Simulation summary

Within vdW-DF-C09, InBN$_2$ [P$\bar{6}$m2] (remark: doubtful: it relaxed to a cell whose proportions differ from the given one's by over 8%) is found to have an E$_f$ of 0.81 eV atom⁻¹. 1T-niobium ditelluride [P$\bar{3}$m1] (+1.5% biaxial strain in the (0001) plane) was studied in PBE+D3(BJ), where its cell volume per atom equals 25.6 Å³/atom. Experiment gives unstrained NbTe2 (C2/m) a volume of 26.20 Å³/atom (diffraction). Within DFT (r2SCAN), MgZnO2 [Cm] (at 4 GPa) is found to have a cell volume per atom of 11.5 Å³/atom. TaNbSrKO$_6$ [F$\bar{4}$3m] was studied in DFT (r2SCAN), where its density ρ equals 6.363 g/cm^3, its average nearest-neighbour interatomic distance equals 2.171 Å, its lattice parameter along the a axis equals 8.033 Å and its mean Ta-site bond distance (CN = 6) equals 2.002 Å. Within GFN1-xTB (tight binding), ordered Sn$_{0.2}$Si$_{0.3}$Ge$_{0.5}$ [R3m] (+0.75% uniaxial strain along [0001]) is found to have a cell volume per atom of 25.0 Å³/atom. Within GW (G0W0 from PBE), 3C-silicon carbide [F$\bar{4}$3m] (+4.5% biaxial strain in the (001) plane) is found to have a computed energy band gap of 1.38 eV. In the lab, unstrained SiC (β (cubic, 3C), F-43m) shows a band gap of 2.3 eV. chromium(III) telluride [R$\bar{3}$] was studied in DFT (r2SCAN), where its D(E) averaged from about 0.2 eV below to about 0.2 eV above E$_F$ equals 0.234 states/eV per atom, its spin polarization ratio near the Fermi energy equals 74.72 % and its highest spin moment of any atom equals 3.442 μB. Measurements on Cr2Te3 (P-31c) find an ordered moment of 2.78 μB (for Cr, the largest of three Cr sites, by neutron scattering, on a single crystal). BaSrMo2O6 [Fm-3m] was studied in DFT (PBEsol), where its cell volume per atom equals 12.7 Å³/atom. Within PET-OMat-S (machine-learned potential), CoY$_2$SrO$_5$ [Immm] (+2.4% biaxial strain in the (001) plane, other dimensions held) is found to have an energy difference ΔE with respect to the unstrained lattice of 12.58 meV/atom and a mean in-plane stress (negative in compression) of 6.010 GPa. Within SevenNet-0 (machine-learned potential), WHfEuNaO$_6$ [F$\bar{4}$3m] is found to have a cell volume per atom of 13.4 Å³/atom. Within PET-MAD-S 1.6+D3(BJ) (machine-learned potential), Cs2PbCdCl6 [P4/mmm] (-0.5% biaxial strain in the (001) plane) is found to have an energy difference ΔE with respect to the unstrained lattice of 0.331 meV/atom and a mean in-plane stress (negative in compression) of -0.334 GPa. A sheet of TiSiTe (on the lattice of ZrSiTe) was studied in WC, where its D(E) averaged from about 0.2 eV below to about 0.2 eV above E$_F$ equals 0.406 states/eV per atom.